TcBe₂ (P6₃/mmc, hexagonal) / r²SCAN / volume 9.7 Å³ per atom
NdGd(BO3)2 (P21/m) / r²SCAN / volume 11.4 Å³ per atom
Na₂PdSe₂ (Cmc2₁, orthorhombic) / r²SCAN / volume 22.5 Å³ per atom
Dion–Jacobson layered perovskite RbCa₂Ta₃O₁₀ / r²SCAN / volume 14.4 Å³ per atom [expt.: volume 13.99 Å³/atom (diffraction)]
ErNb4C5 (P63/mmc) / r²SCAN / volume 12.0 Å³ per atom
Y₂Se₃ (Cmcm, orthorhombic) / r2SCAN+D4 / volume 25.8 Å³ per atom
LiSnBr₃ (R3c, rhombohedral) / r²SCAN / volume 30.3 Å³ per atom
NaZnP (P4/nmm) / PBEsol / volume 18.3 Å³ per atom
Li3TiSbO6 (C2) / r²SCAN / volume 10.3 Å³ per atom
Mg₂HgTe₃ (P3m1, trigonal) / r2SCAN+rVV10 / volume 33.8 Å³ per atom
Ru₂P (Fm3̄m, cubic) / PBEsol / volume 13.8 Å³ per atom [expt.: Ru2P (Pnma): volume 13.09 Å³/atom (diffraction)]
YCu₂H (P4/nmm, tetragonal) / PBE / volume 14.2 Å³ per atom
NbAlB2 (P-6m2) / r²SCAN / volume 11.0 Å³ per atom
MoBe12 (I4/mmm) / r²SCAN / volume 8.4 Å³ per atom
MgInCl₃ (R3̄, rhombohedral) / vdW-DF3-opt2 / volume 27.3 Å³ per atom
ScZr2TcGe2 (Immm) / r²SCAN / volume 18.2 Å³ per atom
Li₂GeWO₆ (R3, rhombohedral) / HSE06 / volume 9.4 Å³ per atom
cubic CsClO₄ (F4̄3m, cubic) / r²SCAN / volume 20.5 Å³ per atom [expt.: volume 21.01 Å³/atom (diffraction)]
La₂Yb (Immm, orthorhombic) / r²SCAN / volume 36.1 Å³ per atom
ScCl (R3̄m, rhombohedral) / r2SCAN+rVV10 / volume 22.9 Å³ per atom
Zr₅Sn₃O (P6₃/mcm, hexagonal) / r²SCAN / volume 19.8 Å³ per atom
Y₂Si₂O(P₂O₇)₃ (R3̄c, rhombohedral) / r²SCAN / volume 14.6 Å³ per atom
ordered In₀.₂₅Al₀.₇₅Sb (I4̄2m, tetragonal) / r2SCAN+rVV10 / volume 30.4 Å³ per atom
ZnSe₆ (C2, monoclinic) / r2SCAN+rVV10 / volume 24.3 Å³ per atom
RbReO₄ (I4₁/a, tetragonal) / r²SCAN / volume 18.8 Å³ per atom
Rb₃Hg₄Ge₃F₁₉ (C2/m, monoclinic) / HSE06 / volume 20.3 Å³ per atom
MoOs₂Zn (Fm3̄m, cubic) / r²SCAN / volume 14.3 Å³ per atom
scheelite-type PbWO₄ (I4₁/a, tetragonal) / r²SCAN / volume 15.1 Å³ per atom [expt.: volume 15.04 Å³/atom (290 K, diffraction)]
Na₃TlSe (P4/nmm, tetragonal), no spin / r2SCAN+rVV10 / volume 26.4 Å³ per atom
Hf₃PdH₂ (Pmmm, orthorhombic) / r²SCAN / volume 14.2 Å³ per atom
CaY₂Ga₆ (P6/mmm, hexagonal) / r²SCAN / volume 21.4 Å³ per atom
NiMnO2 (Pmmn) / r2SCAN+U / volume 10.0 Å³ per atom